Computed values

SnAu₂ (P4/nmm, No. 129)
functional: PBEsol
out-of-plane (c-axis) ρλ product: 10.27 10⁻¹⁶ Ω m²

Mg₂CdO₃ (P3̄m1, No. 164)
functional: r2SCAN
calculated minimum vertical band gap: 2.825 eV

AuAg₂Y₂Sr (I4mm, No. 107)
functional: PBEsol
Debye characteristic temperature from elastic data: 218.6 K

AgCo₂Ti₂ (Immm, No. 71)
functional: PBEsol
lowest optical-branch frequency at the BZ center (negative for an imaginary mode): 86.91 1/cm

Li₃ClI₂ (Imm2, No. 44), -1.5% (001) biaxial strain
functional: r2SCAN
E_strain: 0.704 meV per atom
mean in-plane stress (negative in compression): -0.273 GPa

Al₄CdAs₄Te (R3m, No. 160)
functional: r2SCAN
average volume per atom: 25 Å3/atom

perovskite ZnKF₃ (Pm3̄m, No. 221), at 10 gigapascals
functional: HSE06+BSE
lowest direct exciton binding energy: 1.588 eV
lowest bright exciton energy: 7.789 eV
refractive index at λ = 589 nm from the Bethe–Salpeter equation: 1.562
experiment: ZnKF3 (Pm-3m) at ambient pressure: refractive index = 1.53 (at 589 nm)

CdBaOSe (P6₃mc, No. 186), under biaxial strain of +1.5% in the (0001) plane, other dimensions fixed
functional: PBEsol
remark: without LO-TO splitting
top zone-centre optical mode: 489 1/cm

Fe₂LaC₂ (I4/mmm, No. 139)
functional: revTPSS
mean density of states in a window of roughly ±0.2 eV centred on E_F: 0.703 states/eV per atom

SnAgGe (F-43m)
functional: LDA
remark: without LO-TO splitting
top zone-centre optical mode: 140 1/cm

Au₂PtBa₃As₃ (R32, No. 155)
functional: PBEsol
ΔE_f: -1.0 eV per atom

ZnS (P3m1, No. 156), +1.6% (0001) biaxial strain
functional: r2SCAN
out-of-plane strain ε_⊥ for the (0001) orientation: -0.948 %

PtMoVTi (F4̄3m, No. 216)
functional: SG4
remark: without LO-TO splitting
top zone-centre optical mode: 254 1/cm

Ru₂LuB₂ (I4/mmm, No. 139)
functional: SevenNet-l3i5 (machine-learned potential)
Poisson's ratio (Voigt–Reuss–Hill average): 0.318
longitudinal wave speed c_L in a polycrystal: 5.352 km/s
shear sound speed (polycrystalline): 2.763 km/s
Debye characteristic temperature from elastic data: 395.9 K

H₂HgNCl (Pmma, No. 51)
functional: HSE06+D3
calculated VBM–CBM gap: 3.9 eV

Ti₂Hf₂C (P3̄m1, No. 164)
functional: MACE-MPA-0 (machine-learned potential)
Hill shear modulus: 47.17 GPa
Young's modulus (Voigt–Reuss–Hill average): 125.0 GPa
C11: 207.8 GPa
C12: 89.89 GPa
C13: 69.28 GPa
C33: 198.4 GPa

IrTi₃ (Cmcm, No. 63)
functional: PET-OMAD-S (machine-learned potential)
remark: without LO-TO splitting
top zone-centre optical mode: 299 1/cm

Ge₄AsP₃ (I4mm, No. 107), at 9 gigapascals
functional: MACE-MPA-0 (machine-learned potential)
remark: without LO-TO splitting
top zone-centre optical mode: 322 1/cm

Cs2CaS2O8 (R-3m)
functional: PBEsol
C33: 25.54 GPa
C44: 19.84 GPa
Poisson's ratio (Voigt–Reuss–Hill average): 0.327
longitudinal wave speed c_L in a polycrystal: 3.211 km/s
shear sound speed (polycrystalline): 1.630 km/s
Debye characteristic temperature from elastic data: 216.4 K

Ga₃InAs₄ (Pmm2, No. 25), under biaxial strain of +1% in the (010) plane, other dimensions fixed
functional: HSE06
calculated minimum vertical band gap: 0.752 eV
E_strain: 2.461 meV per atom
mean in-plane stress (negative in compression): 1.590 GPa
experiment: In0.25Ga0.75As (alloy, F-43m): band gap = 1.18 eV (film, strained on GaAs, optical measurement)

B11 TiAu (P4/nmm)
functional: HISS
average volume per atom: 17 Å3/atom
experiment: TiAu (Pm-3m): volume = 17.23 Å³/atom (diffraction)

GaScMg₃O₆ (R3m, No. 160)
functional: PBEsol
bulk modulus B: 147 GPa

Ca4Mg2BiAsSb2 (Pm)
functional: r2SCAN
calculated VBM–CBM gap: 1.0 eV

GaInPSb (Pmm2, No. 25), +2% (100) biaxial strain
functional: r2SCAN
E_strain: 8.025 meV per atom
mean in-plane stress (negative in compression): 2.410 GPa